{"formula": "NiCd4In7Sn4As16", "sg": "I-4", "xc": "r2SCAN+rVV10", "cell volume per atom [Å³ per atom]": 27.3}
{"formula": "Be2Ge2As3P", "sg": "C2", "xc": "G0W0@r2SCAN (with r2SCAN's spin-orbit coupling added)", "smallest direct bandgap in single-shot GW (G₀W₀) with spin–orbit effects [eV]": 1.83, "calculated Eg,dir − Eg (G0W0+SOC) [eV]": 0.39}
{"formula": "WFe2B4", "sg": "Immm", "xc": "r2SCAN meta-GGA", "formation energy from the elements [eV atom⁻¹]": -0.25}
{"formula": "La2Ni2Ag", "sg": "Immm", "case": "(011) surface, no spin", "xc": "r2SCAN+rVV10", "E_surf [J/m^2]": 1.13}
{"formula": "SrAg2GeS4", "sg": "I222", "xc": "HSE06 hybrid DFT", "calculated direct band gap [eV]": 1.80, "calculated E_gap with SO coupling [eV]": 1.40, "ρ_calc [g/cm^3]": 4.58, "formation energy ΔEcp relative to the most competing phases [meV/atom]": -19, "measured": "SrAg2GeS4 (tetragonal Ag2BaGeS4 type, I-42m): band gap = 1.73 eV (powder, diffuse reflectance); SrAg2GeS4 (tetragonal, I-42m): density = 4.688 g/cm³ (calculated from X-ray cell)"}
{"formula": "Na2CuTaSe4", "sg": "Fddd", "xc": "r2SCAN meta-GGA", "ρ_calc [g/cm^3]": 4.71, "formation energy ΔEcp relative to the most competing phases [meV/atom]": 63, "cohesive energy of the solid [eV atom⁻¹]": 3.95}
{"formula": "SrCa(CO3)2", "sg": "Pmc21", "xc": "r2SCAN+rVV10", "sphericity of the Wulff shape": 0.92}
{"formula": "Er2(CN2)NBr", "sg": "Cmmm", "case": "(201) surface", "xc": "band alignment in G0W0 (on r2SCAN's bands)", "remark": "4f levels left out", "G0W0 ionization potential [eV]": 5.55, "depth of the G0W0 quasiparticle conduction band edge below the vacuum level [eV]": 2.23, "height of the G0W0 conduction band minimum above the proton reduction level at pH 7 [eV]": 1.80, "hole driving force for water oxidation (G0W0, pH 7) [eV]": 0.29, "lower of the G0W0 driving forces for HER and OER on the most stable facet at pH 7 [eV]": 0.29}
{"formula": "Ag3NSeO3", "sg": "R3c", "xc": "HSE06 hybrid DFT", "calculated energy band gap [eV]": 1.82}
{"formula": "chalcopyrite silver aluminium telluride", "xc": "HSEsol", "formation energy from the elements [eV atom⁻¹]": -0.47}
{"formula": "ScFe3Si2", "sg": "Pmmn", "xc": "r2SCAN meta-GGA", "ρ_calc [g/cm^3]": 5.50, "formation energy ΔEcp relative to the most competing phases [meV/atom]": 38, "cohesive energy of the solid [eV atom⁻¹]": 5.00, "total DOS at the Fermi energy [per eV per atom]": 0.46}
{"formula": "VCrGeC", "sg": "P-3m1", "case": "(01-11) surface, spin polarization neglected", "xc": "DFT (PBEsol)", "E_surf [J/m^2]": 2.06}